PBEsol gives MgIn$_2$Si$_2$ in P4mm, no. 99 an E$_{form}$ of 0.35 eV per atom. r2SCAN+rVV10 predicts that CsAg$_3$O$_2$ in P$\bar{3}$m1, no. 164 ((0001) biaxial strain, ε$_∥$ = +1.6%, ε$_⊥$ = 0) has a calculated direct gap E$_g$,dir of 1.673 eV. LDA predicts that MoVSe4 in Cmmm (remark: doubtful: it includes the strain energy of another functional's geometry) has an E$_{form}$ of -0.40 eV per atom. PBE predicts that OsAgS$_3$ in R3c, no. 161 (under biaxial strain of -2% in the (0001) plane) has a (0001) out-of-plane strain of 3.322 %. PBEsol predicts that SrGaGeH in P3m1, no. 156 ((10$\bar{1}$0) biaxial strain, ε$_∥$ = +2%, ε$_⊥$ = 0) (remark: without LO-TO splitting) has a highest Γ-point phonon frequency of 1070 cm-1. PBE predicts that Lu$_5$Ni$_2$Bi in I4/mcm, no. 140 has a magnetic moment of 0.00 μB per atom. PBEsol predicts that Magnéli phase V$_5$O$_9$ in P$\bar{1}$, no. 2 (under biaxial strain of +0.8% in the (001) plane) has a unit-cell edge length a of 5.482 angstrom, a b-axis length of 7.032 angstrom, a c of 8.259 angstrom, a calculated density of 4.781 g/cm³, an average nearest-neighbor distance ⟨d$_{NN}$⟩ of 1.874 angstrom and a minimum first-shell coordination distance d$_{min}$ of V of 1.797 angstrom. Experiment gives V5O9 (P-1) a = 5.467, b = 7.007 Å (X-ray diffraction, on the paper's own axes). Stillinger-Weber (force field) gives CdZnSSe in P3m1, no. 156 (+3.38% shear deformation between [0001] and [11$\bar{2}$0]) a total energy per atom referenced to zero strain of 2.841 meV per atom and a shear stress of 1.138 GPa. PBE predicts that Cr3Pb in Pm-3n (remark: doubtful) has a calculated E$_g$ of 0.00 eV. PBEsol predicts that Cu$_6$FeGeS$_8$ in F$\bar{4}$3m, no. 216 has an average volume per atom of 17.4 Å³ per atom. MACE-MPA-0 (machine-learned potential) gives Sn$_3$SiO$_8$ in Immm, no. 71 (under biaxial strain of +0.75% in the (001) plane) a total energy per atom referenced to zero strain of 1.793 meV per atom and a mean in-plane stress σ$_∥$ (positive = tensile) of 3.294 GPa. r2SCAN+D3(BJ) predicts that AlB$_3$N$_4$ in Imm2, no. 44 (pressurized to 3 GPa) has a unit-cell edge length a of 2.621 angstrom, a b-axis length of 12.52 angstrom, a c of 4.677 angstrom, a calculated density of 2.498 g/cm³, an average nearest-neighbor distance ⟨d$_{NN}$⟩ of 1.490 angstrom and a minimum first-shell coordination distance d$_{min}$ of N of 1.358 angstrom. PBEsol gives Hf3SiO8 in P-4m2 a calculated direct gap E$_g$,dir of 1.870 eV. PET-MAD-S 1.6 (machine-learned potential) gives rock-salt AgCl in Fm-3m (-0.5% biaxial strain in the (001) plane) an average volume per atom of 21.4 Å³ per atom. Experiment gives unstrained AgCl (Fm-3m) a volume of 21.33 Å³/atom (diffraction). LDA gives BaSrZr$_2$O$_6$ in Amm2, no. 38 (remark: doubtful: it includes the strain energy of another functional's geometry) an E$_{form}$ of -3.66 eV per atom. r²SCAN gives TaNbP$_2$ in Pmm2, no. 25 (Pmm2-type order, 12% pairs of dissimilar atoms) an E$_{form}$ of -1.06 eV per atom. PBEsol predicts that CuIn2PS2 in I-4m2 (at 1.5 GPa) has a volumetric change of -1.985 %. PBE+U predicts that EuAu$_2$B$_2$ in Fddd, no. 70 has a magnetic moment of 1.42 μB per atom. PBEsol gives GeSiN$_2$O in P2$_1$, no. 4 ((001) biaxial strain, ε$_∥$ = +2.4%, ε$_⊥$ = 0) an average nearest-neighbor distance ⟨d$_{NN}$⟩ of 1.710 angstrom, a minimum first-shell coordination distance d$_{min}$ of Ge of 1.778 angstrom and a first-shell Ge bond distance (max.) of 1.856 angstrom. PET-OMAD-S+D3(BJ) (machine-learned potential) predicts that ScSbSe$_3$ in R3m, no. 160 has an E$_{form}$ of -0.95 eV per atom. PBEsol predicts that CdZn$_3$Se$_2$Te$_2$ in Pm, no. 6 (remark: doubtful) has a direction-averaged hole mass m$_h$ (harmonic mean) of 0.461 mₑ. PBE+D4 gives Sb$_2$Se$_2$Te in R$\bar{3}$m, no. 166 (under biaxial strain of +2% in the (0001) plane) an average volume per atom of 28.6 Å³ per atom. Measurements on unstrained Sb2Se2Te (R3m) find a volume of 28.79 Å³/atom (diffraction). PBE+D3(BJ) predicts that ZnGeAs$_2$ in P$\bar{4}$m2, no. 115 has an E$_{form}$ of -0.09 eV per atom. In experiments on ZnGeAs2 (I-42d), the formation enthalpy is -73.2 kJ/mol. PBEsol gives KLaTi$_2$O$_6$ in P4/mmm, no. 123 a lowest q = 0 optical phonon frequency ν$_{opt}$ (minus sign if imaginary) of 30.06 cm-1, a relative permittivity ε$_r$ (electronic contribution, averaged over directions) of 6.465, an orientationally averaged refractive index in the long-wavelength limit of 2.543 and a signed birefringence (n$_ε$ − n$_ω$) of 0.006.